Computed values

When Cs2Ge2O3 in #199 is calculated with DFT-r2SCAN, the heat of formation is -1.56 eV atom⁻¹. When La2MgZrO6 in #14 is calculated with DFT-r2SCAN, the heat of formation is -3.60 eV atom⁻¹. When TaV2SbO10 in #14 is calculated with r2SCAN+rVV10, the heat of formation is -2.43 eV atom⁻¹. We ran DFT-r2SCAN on TbPdGa2 in Cmcm and found that its heat of formation is -0.86 eV atom⁻¹. When CsPt2P2 in #139 is calculated with DFT-PBE, the heat of formation is -0.51 eV atom⁻¹. We ran r2SCAN+rVV10 on CsGaS2-mC16 in #15 and found that its heat of formation is -1.26 eV atom⁻¹. When Pa3Ir in #221 is calculated with DFT-PBE, the heat of formation is -0.06 eV atom⁻¹. When BaGdPt2 in #59 is calculated with DFT-r2SCAN, the heat of formation is -1.03 eV atom⁻¹. When ZrNi2As in #225 is calculated with DFT-PBE, the heat of formation is -0.39 eV atom⁻¹. When Co2NiGa3 in #160 is calculated with DFT-r2SCAN, the heat of formation is -0.23 eV atom⁻¹. When Rb2CaHf11N16 in #164 is calculated with DFT-r2SCAN, the heat of formation is -1.72 eV atom⁻¹. We ran DFT-PBE on RbPt2Ge2 in #69 and found that its heat of formation is -0.46 eV atom⁻¹. When barium metatantalate (BaTa2O6) in #123 is calculated with r2SCAN+rVV10, the heat of formation is -3.27 eV atom⁻¹. When LaPt3Be2 in #191 is calculated with DFT-PBE, the heat of formation is -0.95 eV atom⁻¹. We ran r2SCAN+rVV10 on YPd3Se4 in #223 and found that its heat of formation is -0.89 eV atom⁻¹. We ran r2SCAN+rVV10 on TlBiO2(NO3)2 in #2 and found that its heat of formation is -0.66 eV atom⁻¹. When Na3PtAu11Pb3 in #156 is calculated with DFT-r2SCAN, the heat of formation is -0.19 eV atom⁻¹. When GdY2Cd3 in #123 is calculated with DFT-r2SCAN, the heat of formation is -0.38 eV atom⁻¹. Measurements on TlI (Cmcm) find a formation enthalpy of -124.3 kJ/mol (298 K). When orthorhombic thallous iodide is calculated with r2SCAN+rVV10, the heat of formation is -0.72 eV atom⁻¹. When MgAuGa in #189 is calculated with DFT-r2SCAN, the heat of formation is -0.45 eV atom⁻¹. We ran r2SCAN+rVV10 on zinc titanium nitride (ZnTiN2) in #26 and found that its heat of formation is -1.10 eV atom⁻¹. Measurements on LaZn2 (Imma) find a formation enthalpy of -101 kJ/mol (give or take 0.061, at 298 K, by solution calorimetry in tin). When LaZn2 in #227 is calculated with DFT (LDA), the heat of formation is -0.32 eV atom⁻¹. We ran DFT-r2SCAN on LaOsIrP2 in #129 and found that its heat of formation is -1.03 eV atom⁻¹. When SrCu2Si in P63/mmc is calculated with r2SCAN+rVV10, the heat of formation is -0.31 eV atom⁻¹. When BeAl3As3I2 in C2221 is calculated with HSE06+D3, the heat of formation is -0.54 eV atom⁻¹. When LaMgAlS4 in Ama2 is calculated with DFT-r2SCAN, the heat of formation is -1.83 eV atom⁻¹. We ran r2SCAN+rVV10 on BaTh4Pt5 in #63 and found that its heat of formation is -1.19 eV atom⁻¹. When Rb2SnI2Cl2 in #139 is calculated with r2SCAN+rVV10, the heat of formation is -1.53 eV atom⁻¹. We ran r2SCAN+rVV10 on AuSb2Te4 in #160 and found that its heat of formation is -0.04 eV atom⁻¹. We ran r2SCAN+U on Sr8Mn8O21 in #25 and found that its heat of formation is -2.54 eV atom⁻¹. We ran r2SCAN+rVV10 on cadmium oxyorthosilicate (Cd3SiO5) in #129 and found that its heat of formation is -1.94 eV atom⁻¹. When La3Te2I2 in #166 is calculated with vdW-DF3-opt2, the heat of formation is -1.53 eV atom⁻¹.